- C4H10Cl2N10Zn (C2/c), (001)-plane biaxial strain: +3.6%, cell clamped out of plane: r2SCAN+rVV10 calculated band gap Eg 4.7 eV
- B2 N1 P1 (Cmm2), Pmm2 ordering, 67% unlike pairs: GFN1-xTB (tight binding) calculated band gap Eg 0.8 eV
- Al1 O2 S1 Y1 (P4mm), (001) in-plane biaxial strain of -1.2%: r2SCAN calculated band gap Eg 4.0 eV
- F1 O2 Rb1 Se1 (P2_1/m): r2SCAN+rVV10 calculated band gap Eg 4.1 eV
- Ge2 Hf2 Nb1 (P4/mbm): HSE06 calculated band gap Eg 0.0 eV
- Li2BaGeSTeSe2 (Cm), on the lattice of Li2BaSiSTeSe2: HSE06 calculated band gap Eg 2.0 eV
- Cl3 Cs1 In1 (R-3): HSE06 calculated band gap Eg 2.2 eV [observed: Cl3 Cs1 In1 (charge-ordered distorted double perovskite, I4/m): optical gap 2.9 eV (300 K, optical absorbance in diamond anvil cell)]
- Bi1 In1 Se3 (R3m): HSE06+D3 calculated band gap Eg 1.3 eV [observed: Bi1 In1 Se3 (alloy, R-3m): band gap 0.85 eV (film, optical)]